Calculated properties

Q: What does r2SCAN give for YGa2 (space group P6/mmm)?
A: The energy of formation is -0.77 eV per atom.
Measurements on it find a formation enthalpy of -204 kJ/mol (give or take 0.024, by direct synthesis calorimetry).